At the PBEsol level, Hf2TaSi6 (No. 21) shows a lowest zone-center optical phonon frequency (negative if imaginary) of 91.64 cm⁻¹, a total EPC strength λ of 0.270 and a mean free path of electrons at 300 K of 14.49 nm.

According to N12, gamma-tellurium dioxide (sheared by +4.5% between the [010] and [001] axes) has a lowest zone-center optical phonon frequency (negative if imaginary) of 57.21 cm⁻¹, an average ε_∞ of 4.719 and a directionally averaged long-wavelength refractive index of 2.172. Experiment gives unstrained TeO2 (alpha, tetragonal paratellurite, P41212) an electronic permittivity of 5.38 (single crystal, along c, 300 K, FT-IR reflectance). Experiment gives unstrained TeO2 (phase not stated) a refractive index of 2.35 (visible).

According to HSE06, V2TiSiC4 (P3m1) (+0.75% uniaxial strain along [0001]) has a lowest zone-center optical phonon frequency (negative if imaginary) of 107.1 cm⁻¹.

According to HISS, germanium(IV) sulfide (No. 152) (-0.75% (0001) biaxial strain) has a lowest zone-center optical phonon frequency (negative if imaginary) of 62.06 cm⁻¹.

According to PBEsol, LaFeSi3 (I4mm) has a lowest zone-center optical phonon frequency (negative if imaginary) of 150.7 cm⁻¹.

According to r²SCAN, SrPd2SiSb (I4mm) has a lowest zone-center optical phonon frequency (negative if imaginary) of 45.12 cm⁻¹.

According to optB88-vdW, CsIrSe2 (No. 194) has a lowest zone-center optical phonon frequency (negative if imaginary) of 32.45 cm⁻¹.

According to LDA, Cu3AsSe4 (No. 215) (at 1 gigapascals) has a lowest zone-center optical phonon frequency (negative if imaginary) of 57.90 cm⁻¹.

According to N12, NbAsP (No. 12) (sheared by +3.6% between the [001] and [010] axes) has a lowest zone-center optical phonon frequency (negative if imaginary) of 145.1 cm⁻¹.

At the PET-OMAD-S (machine-learned potential) level, Pb3CdSTe3 (No. 160) shows a lowest zone-center optical phonon frequency (negative if imaginary) of 38.18 cm⁻¹.

At the MACE-MPA-0 (machine-learned potential) level, hcp titanium (-1% [11-20] uniaxial strain) shows a lowest zone-center optical phonon frequency (negative if imaginary) of 109.9 cm⁻¹.

At the PBEsol level, MoNi3 (No. 139) (at the lattice parameters of MoPt3) shows a lowest zone-center optical phonon frequency (negative if imaginary) of -38.34 cm⁻¹.